HSE06 gives BaPt2Zn2 (space group I4/mmm) (remark: without LO-TO splitting) a highest zone-center phonon frequency of 165 cm-1. PET-OMAD-S (machine-learned potential) predicts that Ag2CdZr (space group I-4m2) has a shear modulus (Hill average) of 27.32 GPa, a Young's modulus (Hill average) of 75.53 GPa, an elastic constant C11 of 171.7 GPa, an elastic constant C12 of 46.74 GPa, an elastic constant C13 of 102.7 GPa and an elastic constant C33 of 116.6 GPa. HSE06 predicts that InGa3N4 (space group R3m) has a computed smallest direct gap of 1.754 eV. Experimentally, In0.25Ga0.75N (alloy, wurtzite, P63mc) has a band gap of 2.71 eV (film, spectroscopic ellipsometry). PBEsol gives CaMg2BiAs (space group P3m1) (remark: doubtful) a mean electronic relative permittivity of 11.71 and a long-wavelength refractive index (mean over directions) of 3.421. HSE06 gives PbLi2GeS4 (space group I-42m) a formation energy of -0.90 eV/atom. PBEsol gives CuSc2Mg2 (space group I4/mmm) (remark: doubtful: it relaxed to a cell whose proportions differ from the given one's by over 8%) a density of states within about 0.4 eV of the Fermi level of 0.940 states/eV per atom. SCAN+rVV10 gives GaNi4As3 (space group P-6m2) a computed band gap of 0.00 eV. AM05 gives Y2InN (space group P63/mmc) a density of states within about 0.2 eV of the Fermi level of 0.598 states/eV per atom.